compound & symmetry & system & theory & remark & result & expt. \\
\hline
Br2 Cs1 I1 Pb1 & Cmc2$_1$ & - & DFT-r2SCAN & - & formation energy -1.51 eV per atom & - \\
Cd4 Mg2 S3 Se3 & P3m1 & I at the Se position (next to 4 Cd), 1/12 substitution & DFT-HSE06 & - & calculated widest gap near the Fermi level 1.714 eV; calculated gap between filled and empty levels 0.000 eV & - \\
Cu1 Fe2 Hf3(110) surface & P4/mmm & 6.6 Å slab & DFT-HSE06 & - & density of states within about 0.2 eV of the Fermi level 0.596 states/eV per atom & - \\
Po1 Sc1(11$\bar{2}$0) surface & P6$_3$/mmc & 6.0 Å slab & BEEF-vdW & doubtful: it includes the strain energy of another functional's geometry & surface energy 0.34 J/m² & - \\
Al2 As1 Ga2 Sb3 & C2 & neutral As vacancy, supercell size: 32 atoms & DFT-HSE06 & - & calculated gap between filled and empty levels 0.000 eV & - \\
Ag1 Ga2 Pt2(100) surface & P4/mbm & 3.7 Å slab & DFT-HSE06 & - & density of states within about 0.2 eV of the Fermi level 0.385 states/eV per atom & - \\
Al1 Co1 Rh1 Ru1 & P3m1 & - & DFT-PBEsol & - & lowest optical phonon at the zone centre (negative if imaginary) 93.56 cm⁻¹ & - \\
As1 S2 Tl1 & P$\bar{1}$ & ultrathin sheet, 1 monolayer & DFT-HSE06 & - & calculated band gap 2.08 eV & bulk As1 S2 Tl1 (lorandite, P21/c): band gap = 2.25 eV (single crystal, polarized optical spectroscopy) \\
Fe1 Li1 O3 & R$\bar{3}$ & Mn at the Fe position, 1/8 substitution & DFT-PBEsol & doubtful: two programs disagree under PBEsol & substitution energy -1.02 eV & - \\
Mg2Zn6S7Se & P3m1 & - & DD-PBE0 & - & calculated widest gap near the Fermi level 3.099 eV; calculated gap between filled and empty levels 3.099 eV & - \\
Al2 Ca2 Ga1 & C2/m & neutral Ga antisite on the Al site (9-fold site), supercell size: 30 atoms & DFT-r2SCAN & - & density of states within about 0.4 eV of the Fermi level 0.412 states/eV per atom & - \\
Al3PAs2 & I-4m2 & neutral H interstitial, 30-atom cell & mBEEF & - & net spin moment of the cell 1.001 μB; largest spin moment on one atom 0.110 μB; median energy of the optical transitions 4.957 eV & - \\
In3 Pt2 & P$\bar{3}$m1 & Fe at the In position (6-fold site), 1/18 substitution & DFT-HSE06 & doubtful: it includes the strain energy of another functional's geometry & substitution energy 0.69 eV & - \\
Pd3 Pt1 Sr2 & R$\bar{3}$m & Ni at the Pt position, 1/4 substitution & r2SCAN+rVV10 & - & substitution energy 1.55 eV & - \\
Bi1 Ge2 Te3 Y6 & C2/m & neutral Bi antisite on the Ge site, supercell size: 36 atoms & DFT-PBEsol & doubtful: it relaxed to a cell whose proportions differ from the given one's by over 8% & density of states within about 0.4 eV of the Fermi level 0.271 states/eV per atom & - \\
Ag2 Al1 As1 S4 & P1 & Sn at the As position, 1/4 substitution & TASK & - & net spin moment of the cell 0.992 μB; largest spin moment on one atom 0.222 μB & - \\